## α-cristobalite GeO2 [P41212], -0.5% biaxial strain in the (100) plane
DFT (PBEsol) results
volume: 15 Å³/atom
observed: unstrained GeO2 (P42/mnm): volume 9.23 Å³/atom (diffraction)

## cubic SnRuMn2 [F-43m], -1% (111) biaxial strain
DFT (PBEsol) results
remark: doubtful
volume: 14 Å³/atom

## Hf6CdAg5 [Cmm2]
DFT (PBEsol) results
volume: 19 Å³/atom

## L12 ZrPt3 [Pm-3m], +0.75% biaxial strain in the (001) plane
hybrid DFT (HSE06) results
volume: 16 Å³/atom
observed: unstrained ZrPt3 (Pm-3m): volume 15.88 Å³/atom (diffraction)

## La2CuAuZn4SnGe [Amm2]
BEEF-vdW results
volume: 21 Å³/atom

## ZrNb2C3 [Immm]
r2SCAN+SOC results
volume: 12 Å³/atom

## Ga2Ni2LaMg [P-3m1]
GAM results
volume: 19 Å³/atom

## ordered Si0.5Ge0.5 [P-6m2], under an applied pressure of 3 GPa
Tersoff (force field) results
volume: 21 Å³/atom

## MoPd3 [I4/mmm]
EAM (force field) results
volume: 16 Å³/atom

## L12 TaCo3 [Pm-3m], +1.5% biaxial strain in the (001) plane
EAM (force field) results
volume: 12 Å³/atom
observed: unstrained TaCo3 (Pm-3m): volume 12.36 Å³/atom (diffraction)

## TaBiSrBaO6 [R3]
optB88-vdW results
volume: 16 Å³/atom

## Co2YSi2 [I4/mmm]
DFT (PBEsol) results
volume: 14 Å³/atom

## YKS2 [R-3m], +1% (11-20) biaxial strain
hybrid DFT (HSE06) results
volume: 26 Å³/atom
observed: unstrained YKS2 (R-3m): volume 25.54 Å³/atom (293 K, diffraction)

## Cu2Sc2Ba3O5Te2 [I4/mmm]
hybrid DFT (HSE06) results
volume: 19 Å³/atom

## Mg3Hg3S4Te2 [P3m1]
DFT (r2SCAN) results
volume: 28 Å³/atom

## tiemannite (mercury selenide), uniaxial strain ∥ [111]: -1.5%
Stillinger-Weber (force field) results
volume: 28 Å³/atom
observed: unstrained HgSe (F-43m): volume 27.98 Å³/atom (diffraction)

## CB4Cl6O [R3m], under an applied pressure of 4.5 GPa
HSE06+D3(BJ) results
volume: 17 Å³/atom
observed: CB4Cl6O (R3m) at ambient pressure: volume 22.69 Å³/atom (292 K, diffraction)

## B2NP [I-42d], uniaxial strain ∥ [100]: -1%
PET-OMAD-S (machine-learned potential) results
volume: 8 Å³/atom

## gallium (Ga) [R-3m], under an applied pressure of 2 GPa
DFT (LDA) results
volume: 20 Å³/atom
observed: Ga (Cmcm) at ambient pressure: volume 18.68 Å³/atom (257 K, diffraction)

## ZnCd2PbSe4 [Pm], -1.2% (001) biaxial strain
DFT (PBEsol) results
volume: 27 Å³/atom

## Zn4CsP3 [P4/mmm], uniaxial strain ∥ [001]: +2.4%
PBEsol+D3(BJ) results
volume: 20 Å³/atom
observed: unstrained Zn4CsP3 (P4/mmm): volume 21.56 Å³/atom (200 K, diffraction)

## Ge3C [P63mc]
HISS results
volume: 17 Å³/atom

## Y3AlN [Pm-3m], -0.8% biaxial strain in the (111) plane
r2SCAN+rVV10 results
volume: 21 Å³/atom

## Ga2Al4N3P3 [Cm]
BEEF-vdW results
volume: 16 Å³/atom